First-principles data

formula, space group, functional, remark, result, experimental value
cubic scandium trifluoride, -, vdW-DF-cx, -, lattice constant a 4.036 Å, "a = 4.01 Å (cubic, A-site-vacant perovskite)"
Hf2Au, I4/mmm, B3LYP, -, volume 21 Å³ per atom, volume 20.19 Å³/atom (diffraction)
strontium hexaferrite (SrFe12O19), -, r2SCAN+D3, D3 may have made this false; the highest polar mode's, TO phonon at Γ 671 cm⁻¹, -
Ti2GeC MAX phase, -, r2SCAN, -, elastic constant C11 307 GPa; elastic constant C12 83.8 GPa; elastic constant C13 101 GPa; elastic constant C44 124 GPa; elastic constant C66 112 GPa, -